First-principles data

Crystal, Space group, System, experiment, Theory, Remark, Result
CuC2NH2Br, "P-1, no. 2", biaxially strained by +1.2% in the (010) plane, -, vdW-DF-cx, -, calculated band gap 0.89 eV
Ti2AuZn, "I4/mmm, no. 139", -, -, GGA-PBEsol, -, elastic Debye temperature 275.7 K
CoMg, Pm-3m, -, -, PBEsol+DMFT, -, largest lasting moment of a d shell in the paramagnet 0.589 μB; largest instantaneous moment of a d shell 1.396 μB; mass enhancement of the quasiparticles 2.099
NbRh2Pt, "P4/mmm, no. 123", -, -, PET-MAD-S 1.6 (machine-learned potential), -, shear modulus (Hill average) 129.7 GPa; Young's modulus (Hill average) 330.6 GPa; elastic constant C11 367.0 GPa; elastic constant C12 184.6 GPa; elastic constant C13 175.8 GPa; elastic constant C33 388.7 GPa
ordered Mg0.25Hg0.75S0.5Te0.5, "R3m, no. 160", -, -, GGA-PBEsol, -, volume 29.4 Å³ per atom
HfPt2, I4/mmm, -, -, PET-OMat-S (machine-learned potential), -, elastic constant C44 68.75 GPa; Poisson's ratio (Hill average) 0.361
hexagonal MoTe2, -, +1% uniaxial deformation along [0001], unstrained MoTe2 (P63/mmc): smallest direct gap 1.03 eV (room-temperature photoluminescence), DD-r²SCANH, -, calculated smallest direct gap 1.386 eV
Tl3BiSe4, "I4/mmm, no. 139", -, -, GGA-PBEsol, -, elastic constant C33 66.02 GPa; elastic constant C44 10.09 GPa; Poisson's ratio (Hill average) 0.359; longitudinal speed of sound in a polycrystal 2.806 km/s; transverse speed of sound in a polycrystal 1.316 km/s; elastic Debye temperature 146.7 K
ordered Mg0.5Cd0.5HfO3, "Amm2, no. 38", -, -, r²SCAN, -, mean distance from Mg to its 8 nearest neighbours 2.372 Å
RbAgS, P63/mmc, -, -, r²SCAN, -, lowest optical phonon at the zone centre (negative if imaginary) 50.25 cm⁻¹
ordered Ga2CS0.5Se0.5, "I-4, no. 82", -, -, PET-OMAD-S (machine-learned potential), without LO-TO splitting, highest zone-center phonon 697 cm⁻¹
CaZrO3, "R-3, no. 148", -, "CaZrO3 (Pnma): static permittivity 31 (commercial dielectric ceramic grade, microwave, about 4 GHz)", r²SCAN+D3(BJ), -, static dielectric constant 13.9
ScZrRuCu, "P4mm, no. 99", -, -, rev-vdW-DF2, doubtful: it includes the strain energy of another functional's geometry, formation energy -0.44 eV per atom
CaMg2Ag2, "I4/mmm, no. 139", +2% biaxial (100) strain at constant perpendicular cell length, -, GGA-PBEsol, without LO-TO splitting, highest zone-center phonon 266 cm⁻¹
InGeSbI6, "P312, no. 149", -, -, GGA-PBEsol, -, hole mass (harmonic mean over directions) 0.230 m_e; shear modulus (Hill average) 5.31 GPa; Young's modulus (Hill average) 14.30 GPa; elastic constant C11 26.13 GPa; elastic constant C12 14.50 GPa
FeAsTe, P21/c, "-3% uniaxial strain along [010], other dimensions held", -, HSE, without LO-TO splitting, highest zone-center phonon 365 cm⁻¹
CdGa2O4, P-42m, -, CdGa2O4 (cubic): formation enthalpy -1355.6 kJ/mol (298 K), SevenNet-0 (machine-learned potential), -, formation energy -1.61 eV per atom
SrCaNI, "R-3m, no. 166", -, -, r²SCAN, without LO-TO splitting, highest zone-center phonon 444 cm⁻¹
Ba2CuO2F2, "I4/mmm, no. 139", -, -, DFT-LDA, -, formation energy -2.98 eV per atom
Nb5Ag, Cmmm, -, -, HSE, -, density of states within about 0.2 eV of the Fermi level 0.726 states/eV per atom
TiTaW4, "Cmmm, no. 65", -, -, r²SCAN, -, lowest optical phonon at the zone centre (negative if imaginary) 144.7 cm⁻¹
K2PI5, "I4mm, no. 107", -, -, r²SCAN, -, density 3.533 g/cm³; mean distance to the nearest neighbour 2.986 Å; lattice constant a 8.450 Å; lattice constant c 9.789 Å; mean distance from the I site to its first shell of neighbours 2.745 Å
SrCu3, "R-3m, no. 166", -, -, PET-OMat-S (machine-learned potential), -, elastic constant C44 12.17 GPa; Poisson's ratio (Hill average) 0.314; longitudinal speed of sound in a polycrystal 3.807 km/s; transverse speed of sound in a polycrystal 1.983 km/s; elastic Debye temperature 243.3 K
SrNb2O6, "Pbam, no. 55", -, -, HSE, -, formation energy -2.95 eV per atom
cotunnite HfO2, -, biaxially strained by -1.2% in the (001) plane, -, r²SCAN, -, longest distance from Hf to its first shell of neighbours 2.543 Å; strain normal to the (001) plane 0.998 %
CaRhO6I, "P312, no. 149", -, -, LAK, -, calculated smallest direct gap 2.580 eV
ZnSe, R3m, -, "ZnSe (phase not stated): band gap 2.7 eV (300 K, direct; zincblende and wurtzite not distinguished)", DSH, -, calculated band gap 2.94 eV
Mn2GaC MAX phase, "P63/mmc, no. 194", -, -, HSE, -, bulk modulus 86 GPa
Ba2CuAu, "P63/mmc, no. 194", -1.5% uniaxial deformation along [1-100], -, CHGNet 0.3.0 (machine-learned potential), -, "energy relative to the unstrained cell 0.536 meV/atom; uniaxial stress, positive in tension -0.301 GPa"
Nb3Rh, "Pm-3n, no. 223", biaxially strained by -2% in the (111) plane, "unstrained Nb3Rh (A15, Pm-3n): band gap 0 eV (a metal, no gap)", HSE, -, calculated band gap 0.00 eV
SrLaAg2Bi2, "P-3m1, no. 164", -, -, GGA-PBEsol, -, formation energy -0.61 eV per atom
ordered Cs0.25Rb0.75Br0.75I0.25, "Amm2, no. 38", -, -, r²SCAN, -, density 3.425 g/cm³; mean distance to the nearest neighbour 3.500 Å; lattice constant a 5.061 Å; lattice constant b 14.26 Å; lattice constant c 10.15 Å; mean distance from Rb to its 6 nearest neighbours 3.556 Å